monoclinic CdPd15Si8 in No. 8; rVV10; near-Fermi-level density of states (DOS, window half-width ≈ 0.4 eV) 0.244 states/eV per atom
monoclinic Mg3Zn2O5(100) surface in No. 12, 12.9 Å thick; r2SCAN meta-GGA; VBM depth below vacuum 5.03 eV
hexagonal Cs2Mg2Br3I3 in No. 187, V_Mg[0] center, calculated in a cell of 30 atoms; PBE+D3; calculated largest energy gap near the Fermi level 3.494 eV; calculated electronic gap between occupied and empty levels 0.000 eV
monoclinic Sn2S3Se in No. 8; RPBE+D3+SOC (remark: doubtful: it includes the strain energy of another functional's geometry); enthalpy of formation -0.43 eV per atom
VO in R-3m, Cr substituting for V, 1 in 16; DFT (PBE); total spin moment m_s of the cell 1 μ_B; maximum local spin moment 2.765 μ_B
tetragonal Al3In in No. 139; DFT (PBEsol); cell length a 4.252 Å; c-axis length 8.232 Å
ZrWN2 in P-6m2; DFT (PBE); cell length a 3.673 Å; c-axis length 4.424 Å; theoretical density 9.740 g/cm^3; average nearest-neighbour interatomic distance 2.120 Å; shortest interatomic distance 2.120 Å
rock-salt scandium nitride(001) surface, 11.3 Å thick; HSE06 hybrid DFT; calculated bandgap energy 1.00 eV; vs experimental value: bulk ScN (rock salt, Fm-3m): band gap 1.2 eV (ARPES)
SnSeTe, I_Se center in a sheet, 8.33% I-doped; DFT (PBE); near-Fermi-level density of states (DOS, window half-width ≈ 0.4 eV) 0.328 states/eV per atom
rhombohedral InGaNSb(11-20) surface in No. 160, 7.7 Å thick; DFT (PBEsol); VBM depth below vacuum 4.48 eV
tetragonal BaCu2PAs in No. 107; PET-MAD-S 1.6 (machine-learned potential); average volume per atom 20.0 Å^3/atom
fcc cobalt(111) surface, 6.1 Å thick; DFT (PBE); near-Fermi-level density of states (DOS, window half-width ≈ 0.2 eV) 1.291 states/eV per atom; near-E_F spin polarization -78.08 %; maximum local spin moment 1.765 μ_B
AgCuF4 in P21/c; DFT-LDA; average volume per atom 11.5 Å^3/atom
tetragonal Pd5InP in No. 123, As_P center, site fraction 1/4; r2SCAN meta-GGA; cell length a 3.972 Å; c-axis length 6.979 Å; ⟨d_NN⟩ (dopant site, 8-fold coordination) 2.484 Å; volume change per atom 1.060 %
orthorhombic In2NAs(100) surface in No. 31, 3.9 Å thick; r2SCAN meta-GGA; γ_surf 0.41 J m⁻²
trigonal Mo2SeTe3 in No. 156, As_Se center, site fraction 1/4; DFT-LDA (remark: doubtful: it includes the strain energy of another functional's geometry); ΔE_sub 1.09 eV